With r²SCAN, we obtain for Bi₂CaBaO₄I₂ in Amm2 ((001) in-plane biaxial strain of +3%) a theoretical band gap of 3.17 eV.
Calculations on SnZn₅Si in P4/mmm with HISS yield a theoretical band gap of 0.00 eV.
With r²SCAN, we obtain for CuLa₃SiSe₇ in P6₃ a theoretical band gap of 1.81 eV.
Calculations on 3R-MoSe2 in R3m (+1.5% uniaxial strain along [11-20]) with MGGAC yield a theoretical band gap of 0.92 eV. In experiments on MoSe2 (3-layer polytype, R3m), the optical gap is 1.51 eV (nanostructure, 2 layers, photoluminescence).
Calculations on VHf₂ in P4/nmm with optB88-vdW yield a theoretical band gap of 0.00 eV.
With GW (G₀W₀@r2SCAN), we obtain for InAl3P2Sb2 in Cm (+2% biaxial strain in the (001) plane) a theoretical band gap of 1.71 eV.
Calculations on In2GaBi3 in I-4m2 (on the lattice of In2GaSb3) with HSE06 yield a theoretical band gap of 0.00 eV.
With HISS, we obtain for W₄Ti₅ in P3̄m1 (using the V₅W₄ cell parameters) a theoretical band gap of 0.00 eV.
Calculations on Bi₅Ba in C2/m with HSE06 yield a theoretical band gap of 0.00 eV.
Calculations on 4H-germanium in P6₃/mmc with HSE06 yield a theoretical band gap of 0.55 eV.
Calculations on CdAs₂ (cadmium diarsenide) in I4₁22 (uniaxial [001] strain of +1.6%, laterally clamped) with PBEsol (remark: doubtful: the gap is so narrow that the bands may be crossed or inverted) yield a theoretical band gap of 0.11 eV. Experiment gives unstrained CdAs2 (I4122) a band gap of 1.0 eV (approximate value, crystalline).
Calculations on In₃Ag₂LiO₆ in C2/m with DSH yield a theoretical band gap of 2.89 eV.